First-principles data

Calculations on Ba2HfVO6 in P4/mmm (in the unit cell of Ba2TiVO6) with PBE yield a density of states within about 0.2 eV of the Fermi level of 0.235 states/eV per atom, a spin polarisation near the Fermi level of 98.87 % and a largest spin moment on one atom of 0.931 μB. With PBEsol, we obtain for Ag5PS4Cl2 in Amm2 a mean electron effective mass of 0.22 m_e. Calculations on fluorite-type Al2Cu in Fm-3m with PBEsol yield a volume of 15.6 Å³/atom. As measured, Al2Cu (I4/mcm) has a volume of 14.96 Å³/atom (diffraction). With GW (G₀W₀@LDA), we obtain for titania (TiO2) in P42/nmc a computed smallest direct gap of 3.957 eV. Measurements on TiO2 (anatase, I41/amd) find a smallest direct gap of 3.98 eV (experiment quoted from earlier work).